formula	symmetry	case	functional	remark	calculated band-gap energy [eV]	lab value
vacancy-ordered double perovskite cesium hexabromotellurate	-	-	MS-PBEl	-	2.5	optical gap 1.9 eV (powder, absorption edge)
cubic RbHgBr₃	Pm-3m	constrained to the CsHgBr₃ lattice	TPSS	-	0.0	-
monoclinic Be₂ZnSe₃	Cc	-	PBEsol0	-	4.1	-
tetragonal Pd₃Ag₂	P4/mmm	(001) biaxial strain, ε∥ = +2%, ε⊥ = 0	HSEsol	-	0.0	-
Fe3CoPdMn	P3m1	at 20 GPa	HSE06	-	0.0	-
orthorhombic ordered TiCl₁.₅Br₁.₅	Amm2	(010)-plane biaxial strain: +1.5%	HSE06+D3(BJ)	-	1.6	-
davemaoite (calcium metasilicate)	Pm-3m	at 6 GPa	DD-r2SCANH	-	7.7	-
orthorhombic Ti₄MoGeSi₂	Cmmm	-	HISS	-	0.0	-
HfNi3Si4	Pm	-1.5% biaxial strain in the (010) plane	HSE06	-	0.0	-
trigonal W₂MoSe₄Te₂	P3m1	(0001)-plane biaxial strain: +1.5%	HSE06+D3	-	1.2	-
tetragonal KAu₂PO₄	I-42m	constrained to the KAg₂PO₄ lattice	HSE06	doubtful	0.8	-
hexagonal AgCu₆Ge	P-6m2	-	MS1	-	0.0	-